Simulation summary

crystal & symmetry & case & method & remark & result & lab value \\
\hline
zinc gallium selenide Zn3Ga2Se6 & R3 & - & r2SCAN meta-GGA & - & root-mean-square displacement of Zn along one axis at 298 K 0.116 Å; root-mean-square displacement of Ga along one axis at 298 K 0.104 Å; root-mean-square displacement of Se along one axis at 298 K 0.101 Å & - \\
calcium tin nitride CaSn2N2 & R-3m & at a temperature of 300 K & r²SCAN+rVV10 & - & median MFP of heat-carrying phonons 40 nm; median group velocity v_g of the heat carriers 2.6 km s⁻¹; median relaxation time of heat-carrying phonons 12 ps & - \\
cubic double perovskite WZnBa2O6 & - & conduction-band electrons & r²SCAN with spin–orbit coupling & - & thermoelectric power (TEP) at 300 K with doping of 1e+18 per cubic centimetre -667 μV/K; thermoelectric power (TEP) at 300 K with doping of 1e+19 per cubic centimetre -469 μV/K; thermoelectric power (TEP) at 300 K with doping of 1e+20 per cubic centimetre -275 μV/K; thermoelectric power (TEP) at 300 K with doping of 1e+21 per cubic centimetre -107 μV/K & - \\
yttrium silver fluoride Y2AgF7 & R-3m & - & r2SCAN meta-GGA & - & electron polaron coupling constant α 4.71; electron polaron binding energy 249 meV; polaronic electron mass 3.2 mₑ; Fröhlich electron-phonon coupling parameter for holes 17.4; ⟨ħω_LO⟩ 49 meV & - \\
lithium gallium tungsten oxide LiGaW2O8 & P2/c & at a temperature of 300 K & r2SCAN meta-GGA & - & median MFP of heat-carrying phonons 16 nm; median group velocity v_g of the heat carriers 2.4 km s⁻¹; median relaxation time of heat-carrying phonons 6.5 ps & - \\
InTe & R-3m & at 300 K & r²SCAN+rVV10 & - & wavenumber below which modes carry 50% of the heat in a polycrystal with 100 nm grains 37 cm^-1; wavenumber below which modes carry 90% of the heat in a polycrystal with 100 nm grains 66 cm^-1 & - \\
zinc vanadium oxide Zn3V2O8 & C2/c & - & r2SCAN meta-GGA & - & high-frequency dielectric constant 4.09; phonon contribution to the static permittivity 6.97; refraction index 2.02; double refraction 0.011; normal-incidence reflectance below the band gap 0.115; electronic contribution to the polarizability 19.3 Å³ per formula unit & - \\
lead sulfide PbS & I4/mmm & - & r²SCAN+rVV10 and r²SCAN & - & electron polaron coupling constant α 1.36; electron polaron binding energy 37 meV; polaronic electron mass 0.46 mₑ; Fröhlich electron-phonon coupling parameter for holes 1.17; E_b (hole polaron) 29 meV; hole effective mass including the polaron correction 0.31 mₑ & - \\
Pd3NiZrHf2As4 & Pm & p-type transport & r²SCAN with spin–orbit coupling & The undoped crystal's own electrons and holes change the coefficient by 10 μV/K or more up to 10²⁰ per cm³ at 300 K, up to 10²¹ at 600 K and up to 10²¹ at 900 K, and the second set's often at heavier doping and lower temperature too. Those values, of which some even have their sign reversed, hang on the overlap, and on giving electrons and holes the same relaxation time. r2SCAN can close a real gap. HSE06 gives these bands no gap & thermoelectric power (TEP) at 900 K with doping of 1e+18 per cubic centimetre -4 μV/K; thermoelectric power (TEP) at 900 K with doping of 1e+19 per cubic centimetre -3 μV/K; thermoelectric power (TEP) at 900 K with doping of 1e+20 per cubic centimetre 2 μV/K; thermoelectric power (TEP) at 900 K with doping of 1e+21 per cubic centimetre 32 μV/K & - \\
CaGeS2 & Pmc2_1 & at a temperature of 600 K & r2SCAN meta-GGA & - & κ_ph 1.4 W/(m·K); isotopically pure lattice thermal conductivity 1.4 W/(m·K); κ_lat (grain size 100 nm) 1.3 W/(m·K); thermal diffusivity of the lattice 0.71 mm²/s; ρc_v 1.92 MJ/(m³ K); heat-capacity-weighted relative anharmonic linewidth (% of phonon frequency) 6.8 & - \\
ordered Mg0.5Hg0.5Se & Pmn2_1 & - & r²SCAN+rVV10 and r²SCAN & - & elastic constant C44 11.3 GPa; elastic constant C55 12.9 GPa; elastic constant C66 13.7 GPa & - \\
YGeF7 & P21/c & - & r2SCAN meta-GGA & - & root-mean-square displacement of fluorine atoms along a at 298 K 0.107 Å; F rms displacement from equilibrium along b, ⟨u_b²⟩^(1/2), at 298 K 0.111 Å; F c-axis RMS displacement at 298 K 0.106 Å & - \\
barium aluminum nitride Ba3Al2N4 & C2/c & - & r2SCAN meta-GGA & - & root-mean-square displacement of barium atoms along a at 298 K 0.109 Å; Ba rms displacement from equilibrium along b, ⟨u_b²⟩^(1/2), at 298 K 0.112 Å; Ba c-axis RMS displacement at 298 K 0.113 Å; root-mean-square displacement of aluminum atoms along a at 298 K 0.080 Å; Al rms displacement from equilibrium along b, ⟨u_b²⟩^(1/2), at 298 K 0.072 Å; Al c-axis RMS displacement at 298 K 0.075 Å & - \\
PON & I2_12_12_1 & - & r2SCAN meta-GGA & - & first-neighbor distance r(P–N) 1.56 Å; first-neighbor distance r(P–O) 1.60 Å & - \\
BiMgO3 & P21/c & electrons & HSE06 with spin–orbit coupling & - & largest ratio of power factor to scattering time at 300 K with a thermopower of at least 100 μV/K in magnitude 5.0 ×10¹⁰ W/(m K² s) & - \\
4H-MnSrO3 & - & - & HSE06 hybrid DFT & - & high-frequency dielectric constant 5.29; refraction index 2.30; double refraction 0.296; normal-incidence reflectance below the band gap 0.155; electronic contribution to the polarizability 8.19 Å³ per formula unit & MnSrO3 (cubic perovskite, Pm-3m): electronic permittivity 7.6 (ceramic, 300 K, infrared reflectivity above the phonon frequencies) \\
double perovskite Ba2MnMoO6 & Fm-3m & - & r²SCAN+U & - & maximum phonon frequency 775 cm^-1; centroid of the phonon DOS 289 cm^-1; Debye temp. (from avg. phonon frequency) 555 K; maximum phonon gap 98 cm^-1; zero-point energy 53.8 meV atom⁻¹; mass-specific isochoric heat capacity at 298 K 0.395 kJ/(kg K) & - \\
Li2O2 & P-62m & holes & r²SCAN with spin–orbit coupling & - & thermoelectric power (TEP) at 600 K with doping of 1e+18 per cubic centimetre 763 μV/K; thermoelectric power (TEP) at 600 K with doping of 1e+19 per cubic centimetre 564 μV/K; thermoelectric power (TEP) at 600 K with doping of 1e+20 per cubic centimetre 368 μV/K; thermoelectric power (TEP) at 600 K with doping of 1e+21 per cubic centimetre 182 μV/K & - \\
AlB2-type ZrB2 & - & conduction-band electrons & HSE06 with spin–orbit coupling & - & thermoelectric power (TEP) at 300 K with doping of 1e+18 per cubic centimetre -10 μV/K; thermoelectric power (TEP) at 300 K with doping of 1e+19 per cubic centimetre -10 μV/K; thermoelectric power (TEP) at 300 K with doping of 1e+20 per cubic centimetre -10 μV/K; thermoelectric power (TEP) at 300 K with doping of 1e+21 per cubic centimetre -8 μV/K & - \\
sodium silver fluoride Na2AgF4 & P2_1/c & at a temperature of 300 K & r2SCAN meta-GGA & - & κ_ph 2.6 W/(m·K); isotopically pure lattice thermal conductivity 2.6 W/(m·K); κ_lat (grain size 100 nm) 2.2 W/(m·K); thermal diffusivity of the lattice 0.94 mm²/s; ρc_v 2.73 MJ/(m³ K); heat-capacity-weighted relative anharmonic linewidth (% of phonon frequency) 4.8 & - \\
ordered In0.75Ga0.25Sb & P-43m & - & r²SCAN+rVV10 & - & mean linear thermal expansivity at 1000 K 6.2 ppm/°C; mean linear thermal expansivity at 1300 K 6.2 ppm/°C & - \\
Ti2InN & P63/mmc & at 600 K & r2SCAN meta-GGA & - & phonon frequency below which 50% of the heat is carried 107 cm^-1; phonon frequency below which 90% of the heat is carried 219 cm^-1 & - \\
Hg2Cr2O8·H2O & C2/c & conduction-band electrons & HSE06 with spin–orbit coupling & - & thermoelectric power (TEP) at 300 K with doping of 1e+18 per cubic centimetre -716 μV/K; thermoelectric power (TEP) at 300 K with doping of 1e+19 per cubic centimetre -518 μV/K; thermoelectric power (TEP) at 300 K with doping of 1e+20 per cubic centimetre -320 μV/K; thermoelectric power (TEP) at 300 K with doping of 1e+21 per cubic centimetre -123 μV/K & - \\
bismuth aluminum oxide BiAlO3 & R3m & p-type transport & HSE06 with spin–orbit coupling & - & thermoelectric power (TEP) at 900 K with doping of 1e+18 per cubic centimetre 849 μV/K; thermoelectric power (TEP) at 900 K with doping of 1e+19 per cubic centimetre 651 μV/K; thermoelectric power (TEP) at 900 K with doping of 1e+20 per cubic centimetre 453 μV/K; thermoelectric power (TEP) at 900 K with doping of 1e+21 per cubic centimetre 263 μV/K & - \\